Computed values

Sr2AlTaO6 in I4/m
functional: PET-MAD-S 1.6 (machine-learned potential)
remark: without LO-TO splitting
highest zone-center phonon frequency: 862 cm-1

SrTaP2O8 in C2/m, (001) plane strained biaxially by -2%
functional: PBEsol
remark: without LO-TO splitting
highest zone-center phonon frequency: 1176 cm-1

Rb2TlSbO4 in Imm2
functional: MACE-MPA-0 (machine-learned potential)
remark: without LO-TO splitting
highest zone-center phonon frequency: 706 cm-1

K2MgH3F in Immm
functional: r²SCAN+D3(BJ)
remark: without LO-TO splitting
highest zone-center phonon frequency: 1272 cm-1

Al4P3Sb in P3m1
functional: MACE-MPA-0 (machine-learned potential)
remark: without LO-TO splitting
highest zone-center phonon frequency: 441 cm-1

GaAlNP in Pmc21
functional: PET-OMAD-S (machine-learned potential)
remark: without LO-TO splitting
highest zone-center phonon frequency: 682 cm-1

CaIr2As2 in I4/mmm
functional: HSE06
remark: without LO-TO splitting
highest zone-center phonon frequency: 280 cm-1

MoTi3N4 in Pmmm
functional: MACE-MPA-0 (machine-learned potential)
remark: without LO-TO splitting
highest zone-center phonon frequency: 535 cm-1

Ta4Au in I4/m, (110) in-plane biaxial strain of +2%, no out-of-plane cell relaxation
functional: r2SCAN
remark: without LO-TO splitting
highest zone-center phonon frequency: 171 cm-1

Cu4Si in I4/m, uniaxial strain ∥ [001]: +0.75%
functional: r2SCAN
remark: without LO-TO splitting
highest zone-center phonon frequency: 280 cm-1

ZnPdAu6 in I4/mmm, lattice parameters set to CdPdAu6 values
functional: HSE06
remark: without LO-TO splitting
highest zone-center phonon frequency: 155 cm-1

MgO in P3m1
functional: r2SCAN
remark: without LO-TO splitting
highest zone-center phonon frequency: 680 cm-1
experimental value: MgO (rocksalt, Fm-3m): highest zone-centre phonon = 396.5 cm⁻¹ (single crystal, 295 K, infrared reflectance)

Lu2AsBi in R-3m, (0001) plane strained biaxially by +2.4%
functional: CHGNet 0.3.0 (machine-learned potential)
remark: without LO-TO splitting
highest zone-center phonon frequency: 134 cm-1

NbW in Fd-3m
functional: r2SCAN
remark: without LO-TO splitting
highest zone-center phonon frequency: 252 cm-1

Ag2ZnTiS2Te2 in Fmm2
functional: PBEsol
remark: without LO-TO splitting
highest zone-center phonon frequency: 392 cm-1

InGa2AlAs4 in Pmm2, (001) plane strained biaxially by -0.8%
functional: PBEsol
remark: without LO-TO splitting
highest zone-center phonon frequency: 370 cm-1

Sr3Ga2SnPb in Imm2
functional: PBEsol
remark: without LO-TO splitting
highest zone-center phonon frequency: 248 cm-1

Cd3In2GaP3Se3 in Cm, external pressure of 1 GPa
functional: r2SCAN
remark: without LO-TO splitting
highest zone-center phonon frequency: 354 cm-1

Sr2CdO3 in P-3m1
functional: PBEsol
remark: without LO-TO splitting
highest zone-center phonon frequency: 438 cm-1

BaSrSn in F-43m
functional: PET-OMat-S (machine-learned potential)
remark: without LO-TO splitting
highest zone-center phonon frequency: 97 cm-1

MgHgTe2 in P-4m2, +0.5% biaxial strain in the (001) plane
functional: B3LYP+SOC
remark: without LO-TO splitting
highest zone-center phonon frequency: 236 cm-1

Y3Zn2In in P4/mmm
functional: PBEsol
remark: without LO-TO splitting
highest zone-center phonon frequency: 154 cm-1

Sn3Si7 in I-4m2, on the lattice of Ge3Si7
functional: PBEsol
remark: without LO-TO splitting
highest zone-center phonon frequency: 540 cm-1

Na2LaBiTeS3 in Pm
functional: PBEsol
remark: without LO-TO splitting
highest zone-center phonon frequency: 244 cm-1

Mo3S5Te in P31m
functional: r²SCAN+rVV10
remark: without LO-TO splitting
highest zone-center phonon frequency: 420 cm-1

NbMoSi2 in Imm2
functional: PET-OMat-S (machine-learned potential)
remark: without LO-TO splitting
highest zone-center phonon frequency: 399 cm-1

Al2AsBi in R3m
functional: PBEsol
remark: without LO-TO splitting
highest zone-center phonon frequency: 345 cm-1

HfZrMoCu in F-43m
functional: r2SCAN
remark: without LO-TO splitting
highest zone-center phonon frequency: 195 cm-1

In3Al2As5 in R3m
functional: SevenNet-l3i5+D3(BJ) (machine-learned potential)
remark: without LO-TO splitting
highest zone-center phonon frequency: 347 cm-1

Ga2Al2N3As in P3m1, (0001) plane strained biaxially by +2%
functional: r2SCAN
remark: without LO-TO splitting
highest zone-center phonon frequency: 714 cm-1

HgSn in Pm-3m
functional: PBEsol
remark: without LO-TO splitting
highest zone-center phonon frequency: 74 cm-1

Ca2AsF in Pmmn
functional: PET-MAD-S 1.6 (machine-learned potential)
remark: without LO-TO splitting
highest zone-center phonon frequency: 336 cm-1